At the GGA-PBEsol level, a (101) surface slab of AgO (about 8 Å thick, with Se for the outermost O) shows a density of states within about 0.2 eV of the Fermi level of 0.373 states/eV per atom.
At the CHGNet 0.3.0 (machine-learned potential) level, the (010) facet of NiFeB₂ [#38] (4.4 Å film) shows a surface energy of 1.70 J/m2.
According to WC, the (001) facet of bcc K (15.6 Å film) (remark: doubtful: the k-mesh, or the interpolation on it, may be too coarse) has a density of states within about 0.2 eV of the Fermi level of 0.955 states/eV per atom.
Measurements on PbTe (Fm-3m) find a band gap of 0.32 eV (rock salt, 300 K, earlier experiment). According to GGA-PBEsol, B1 PbTe has a theoretical band gap of 0.59 eV.